- CaBe2Ge2 (P4/nmm), neutral Ge vacancy (5-fold site), 30-atom cell: PBEsol density of states within about 0.4 eV of the Fermi level 0.166 states/eV per atom
- TiZrS2Se2 (P-3m1), neutral interstitial oxygen, 24-atom supercell, referenced to the pure elements: rev-vdW-DF2 formation energy 0.77 eV
- lithium vanadium oxide (LiV2O5) (Pnma), tungsten replacing vanadium (8-fold site), on 1 of 8 sublattice sites: HSE06 computed widest gap near the Fermi level 0.734 eV, computed gap between filled and empty levels 0.574 eV, net spin moment of the cell 5 μB, largest spin moment on one atom 1.757 μB
- cobalt nickel silicide (CoNiSi4) (R-3m), (11-20) face, 3.7 Å slab: PBE work function 4.49 eV
- Pd3P2S8 (P-3m1): PBE+D3(BJ) volume 22.3 Å³/atom; vs lab value: volume 22.54 Å³/atom (diffraction)
- AgCuS (Cmcm), (010) surface, 6.7 Å film: r2SCAN ionization energy 5.05 eV
- CoNiAs2 (P-3m1), (11-20) surface, 7.2 Å film: vdW-DF-C09 density of states within about 0.2 eV of the Fermi level 0.634 states/eV per atom
- FeCo3B2 (Fmm2): r2SCAN computed band gap 0.00 eV